Computed values

Ba5SSe4 (Immm) (+2.4% uniaxial strain along [010]) was studied in r2SCAN, where its lowest optical phonon at the zone centre (negative if imaginary) equals 48.99 cm⁻¹, its mean electronic relative permittivity equals 4.643 and its long-wavelength refractive index (mean over directions) equals 2.155.
Experimentally, VPt3 (Pm-3m) has a = 3.87 Å (diffraction). Cu3Au-type VPt3 was studied in r2SCAN, where its lattice constant a equals 3.899 Å, its density equals 17.83 g/cm³ and its mean distance to the nearest neighbour equals 2.757 Å.
Within r2SCAN, CaLaCuGa intermetallic (F-43m, cubic) (remark: without LO-TO splitting) is found to have a highest zone-center phonon of 176 cm-1.
Experiment gives Sr2SiS4 (P21/m) an optical gap of 4.35 eV (roughly, the onset of absorption, at an unstated temperature, by diffuse reflectance, on a powder). Sr2SiS4 (P2_1/m, monoclinic) was studied in HSE06, where its calculated band gap equals 3.95 eV.
ordered LiGa0.5Al0.5O2 (I-4, tetragonal) was studied in RPA@r²SCAN, where its formation energy equals -2.63 eV/atom.
Within TM, LiAsCO (Cmcm) is found to have an electron effective mass of 0.88 m_e.
W3Nb intermetallic (Pmm2, orthorhombic) was studied in GAM, where its volume equals 16.7 Å³/atom.
Mo2WRh5 intermetallic (Amm2, orthorhombic) was studied in r²SCAN-L, where its calculated band gap equals 0.00 eV.